Formula; Space group; System; Theory; Remark; Result; observed
TlMnYO4; P4/nmm; -; r2SCAN; -; maximum spin magnetic moment on a single atom 2.790 Bohr magnetons; -
Mn3CrLiO8; P-1; -; PBE; -; maximum spin magnetic moment on a single atom 2.900 Bohr magnetons; -
H12CuPbN2O6; P-1; -; PBEsol+D3; -; maximum spin magnetic moment on a single atom 0.588 Bohr magnetons; -
manganese phosphorus trisulfide; C2/m; +2.4% biaxial strain in the (001) plane; TASK; -; maximum spin magnetic moment on a single atom 4.448 Bohr magnetons; unstrained MnPS3 (monoclinic layered, antiferromagnetic, C2/m): ordered moment 4.43 μB (for Mn, neutron powder diffraction)
Na2CrOF4; Cmcm; -; r2SCAN; -; maximum spin magnetic moment on a single atom 2.270 Bohr magnetons; -
V2Pr2O7; Fd-3m; -; SCAN; -; maximum spin magnetic moment on a single atom 1.840 Bohr magnetons; -
calcite-type chromium borate; -; -; HSE06; -; maximum spin magnetic moment on a single atom 2.932 Bohr magnetons; -
Mg6VO8; I4/mmm; -; PBE+U; -; maximum spin magnetic moment on a single atom 0.980 Bohr magnetons; -
MnNiF4; P4/nbm; -; vdW-DF2; -; maximum spin magnetic moment on a single atom 4.590 Bohr magnetons; -
Mn3PF12; Im-3m; -; PBE+U; -; maximum spin magnetic moment on a single atom 4.460 Bohr magnetons; -
NiAs-type manganese selenide; P63/mmc; +1% uniaxial strain along [1-100]; PBEsol; -; maximum spin magnetic moment on a single atom 3.926 Bohr magnetons; -
EuB2ZrO6; R-3c; -; PBE+U; -; maximum spin magnetic moment on a single atom 6.730 Bohr magnetons; -
spinel cadmium chromite; Fd-3m; spins ferromagnetic; TASK; -; maximum spin magnetic moment on a single atom 2.936 Bohr magnetons; -
Ga4Mn; Im-3m; -; PBE; -; maximum spin magnetic moment on a single atom 1.071 Bohr magnetons; ordered moment 0.8 μB (for Mn, at 1.5 K, by neutron powder diffraction, on a polycrystal)
GdHgPb; P63/mmc; -; PBEsol; -; maximum spin magnetic moment on a single atom 6.986 Bohr magnetons; -
Mn8NaO13; R-3; -; PBE+U; -; maximum spin magnetic moment on a single atom 4.030 Bohr magnetons; -
MnKBO3; P63/mmc; -; r2SCAN; -; maximum spin magnetic moment on a single atom 4.560 Bohr magnetons; -
MnCdTe2; P3m1; -; HSE03; not the ground state; maximum spin magnetic moment on a single atom 4.497 Bohr magnetons; -
NiCu2Te3; P-6m2; -; r2SCAN; -; maximum spin magnetic moment on a single atom 0.542 Bohr magnetons; -
MnSbO3; R3m; -3% biaxial strain in the (0001) plane; PBEsol; -; "maximum spin magnetic moment on a single atom 3.620 Bohr magnetons; mean in-plane stress σ∥ (positive = tensile) -8.152 GPa"; -
NaLaFeTaO6; F-43m; -; r2SCAN; -; maximum spin magnetic moment on a single atom 4.141 Bohr magnetons; -
CoCr3S4Br4; -; two-dimensional crystal, +2.4% uniaxial strain along a shortest lattice vector; HSE06; -; maximum spin magnetic moment on a single atom 3.019 Bohr magnetons; -
VWS3Se; P3m1; +1.6% biaxial strain in the (0001) plane; HSE03; -; maximum spin magnetic moment on a single atom 1.037 Bohr magnetons; -
La2FeTiO6; P4/mmm; -; PBEsol; doubtful; maximum spin magnetic moment on a single atom 1.658 Bohr magnetons; -
NbVO4; Cmmm; at 10 GPa; PBEsol; doubtful: differences from other cells or methods may come from unequal k-meshes, smearings or other settings; maximum spin magnetic moment on a single atom 1.117 Bohr magnetons; -
YNi4C; P6/mmm; -; PBE; -; maximum spin magnetic moment on a single atom 0.000 Bohr magnetons; -
CoBi2SnO6; R3; -; PBE; -; maximum spin magnetic moment on a single atom 0.988 Bohr magnetons; -
L12 PtFe3; -; -; revPBE; -; maximum spin magnetic moment on a single atom 2.778 Bohr magnetons; ordered moment 2.7 μB (Cu3Au type, for Fe, 4.2 K, atomically ordered)
VZrS2Te2; P-6m2; -; HSE06; -; maximum spin magnetic moment on a single atom 1.359 Bohr magnetons; -
chromium niobate; I-4m2; +1% biaxial strain in the (110) plane; HSEsol; -; maximum spin magnetic moment on a single atom 2.890 Bohr magnetons; -
Bi2MnP2I2; R-3m; -1% biaxial strain in the (0001) plane; rev-vdW-DF2; -; "maximum spin magnetic moment on a single atom 4.041 Bohr magnetons; strain energy Es 1.573 meV/atom; mean in-plane stress σ∥ (positive = tensile) -0.841 GPa"; -
TiNbHf2O8; P-42m; +1.6% uniaxial strain along [001]; r2SCAN; -; maximum spin magnetic moment on a single atom 0.783 Bohr magnetons; -